PET-MAD-S 1.6 (machine-learned potential) run on TiPdAgGa [F-43m] finished: volume = 15.6 Å³/atom
DFT (r2SCAN) run on HfSeTe, free-standing 2D crystal finished: E_vac − E_VBM = 5.01 eV
DFT-PBEsol run on cubic SrHfO3 [Pm-3m] finished: heat of formation = -3.47 eV per atom; vs observed: SrHfO3 (Pnma): formation enthalpy = -426.26 kcal/mol (298 K)
HSE06+D3(BJ) run on PbSnI6, free-standing 2D crystal, +2.4% in-plane biaxial strain finished: calculated band-gap energy = 1.78 eV
DFT-PBEsol run on VCoSi [F-43m], under biaxial strain of +1% in the (001) plane (remark: doubtful) finished: static relative permittivity = 43.2
RPBE run on Ti2CSi [R-3m], under biaxial strain of +1.5% in the (10-10) plane finished: calculated band-gap energy = 0.00 eV
r2SCAN+D3(BJ) run on HfSeS [P3m1] finished: density = 6.712 g/cm^3, ⟨dNN⟩ = 2.577 Å, cell parameter a = 3.683 Å, avg. NN distance at the Hf site (6 neighbors) = 2.599 Å
DFT-PBE run on Be3ZnS2Se2 [I4/mmm] (remark: doubtful) finished: DOS within ~0.2 eV of EF = 0.065 states/eV per atom
DFT-PBEsol run on LaBiAl2O6 [P-3m1], lattice fixed to that of LaYAl2O6 finished: directional harmonic mean hole mass ⟨1/mh*⟩⁻¹ = 1.924 m₀
DFT-PBE run on Li2SbTaO6 [R3] finished: density = 5.840 g/cm^3, ⟨dNN⟩ = 2.003 Å, cell parameter a = 5.283 Å, unit-cell parameter c = 14.56 Å, avg. NN distance at the Sb site (6 neighbors) = 2.022 Å
DFT (r2SCAN) run on Sr4Mn6MoO16 [I-43m] finished: maximum site-projected spin moment = 3.670 μB
DFT-PBE run on VCrO3 [R32] (remark: not the ground state) finished: volume = 9.9 Å³/atom
DFT (r2SCAN) run on Cs2KInI6 [Fm-3m], +2.4% biaxial strain in the (001) plane (remark: doubtful) finished: directional harmonic mean hole mass ⟨1/mh*⟩⁻¹ = 1.299 m₀
GFN1-xTB (tight binding) run on ZrMo2ReS8 [P3m1], under biaxial strain of -1.2% in the (0001) plane (remark: doubtful: it relaxed to a cell whose proportions differ from the given one's by over 8%) finished: DOS within ~0.4 eV of EF = 0.259 states/eV per atom, ΔE vs. the undeformed cell = 3.235 meV per atom, average in-plane normal stress (+ tensile, − compressive) = -2.337 GPa
DFT-PBEsol run on IrPtSi2 [Pmn2_1] (remark: doubtful: it includes the strain energy of another functional's geometry) finished: heat of formation = -0.79 eV per atom
rigid-ion Morse (force field) run on Sr2TiSnO6 [I4/m], +1% uniaxial strain along [001] (remark: doubtful) finished: ΔE vs. the undeformed cell = 0.759 meV per atom, uniaxial stress (+ tensile, − compressive) = 1.851 GPa
PET-OMat-S (machine-learned potential) run on ZrO2 [P4_2/nmc], +1.12% [110]/[001] shear strain finished: ΔE vs. the undeformed cell = 0.090 meV per atom, shearing stress (τ) = 0.211 GPa
PET-OMat-S (machine-learned potential) run on FeCoPtNi [Pmmm], +2% uniaxial deformation along [010], cell otherwise fixed finished: ΔE vs. the undeformed cell = 3.906 meV per atom, uniaxial stress (+ tensile, − compressive) = 4.973 GPa
DFT (r2SCAN) run on ZrTaNb2N4 [P3m1], +2.4% biaxial strain in the (0001) plane, other dimensions held finished: calculated band-gap energy = 0.00 eV
r2SCAN+D3(BJ) run on W2Mo2S3Te5 [Pm] finished: volume = 23.0 Å³/atom
rSCAN run on VTa2NbO8 [Cmmm], under biaxial strain of -1% in the (010) plane finished: total magnetic moment per atom = 0.29 Bohr magnetons per atom
PBE0 run on ScAu2FeO4 [C2/m] finished: maximum site-projected spin moment = 4.205 μB
DFT (r2SCAN) run on NiAs-type PtSb, under biaxial strain of -1% in the (0001) plane finished: calculated band-gap energy = 0.00 eV; vs observed: unstrained PtSb (B8_1, P63/mmc): band gap = 0 eV (a metal, no gap)
SCAN run on LiGaGe-type LiZnSb (remark: doubtful: it includes the strain energy of another functional's geometry) finished: heat of formation = -0.41 eV per atom
DFT-PBEsol run on In3Al2P3As2 [Cm], under biaxial strain of +0.75% in the (001) plane finished: cell parameter a = 13.69 Å, unit-cell parameter b = 4.118 Å, unit-cell parameter c = 10.03 Å, density = 4.358 g/cm^3, ⟨dNN⟩ = 2.449 Å, shortest Al–X distance (X in the first shell) = 2.372 Å
DFT-PBE run on CoAs [P63/mmc] finished: density = 8.067 g/cm^3, ⟨dNN⟩ = 2.408 Å, cell parameter a = 3.559 Å, unit-cell parameter c = 5.024 Å, avg. NN distance at the Co site (8 neighbors) = 2.434 Å; vs observed: CoAs (modderite, Pnma): density = 8.28 g/cm³ (calculated from X-ray cell)
r2SCAN+D3(BJ) run on Zr3STe5 [P3m1], under biaxial strain of -3% in the (0001) plane finished: DOS within ~0.2 eV of EF = 0.244 states/eV per atom, ΔE vs. the undeformed cell = 15.91 meV per atom, average in-plane normal stress (+ tensile, − compressive) = -2.896 GPa
PBE+D3(BJ) run on P2Pd [I4/mmm] finished: lowest optical phonon frequency at Γ (imaginary shown as negative) = -202.2 1/cm
PET-MAD-S 1.6 (machine-learned potential) run on RuCoPtSi6 [P3m1], +0.75% [1-100]/[0001] shear strain finished: ΔE vs. the undeformed cell = 0.100 meV per atom, shearing stress (τ) = 0.346 GPa
DFT (r2SCAN) run on delta-MoN [P6_3mc] finished: heat of formation = -0.51 eV per atom; vs observed: MoN (phase not stated): formation enthalpy = -17 kcal/mol
DFT-PBEsol run on MgHgTe2 [R3m] (remark: without LO-TO splitting) finished: top zone-centre optical mode = 243 1/cm
PBE+D3(BJ) run on In3GaP4 [P3m1] finished: calculated band-gap energy = 0.51 eV; vs observed: In0.75Ga0.25P (P63mc): band gap = 1.6 eV (nanostructure, 10 K, photoluminescence assigned to band-to-band emission)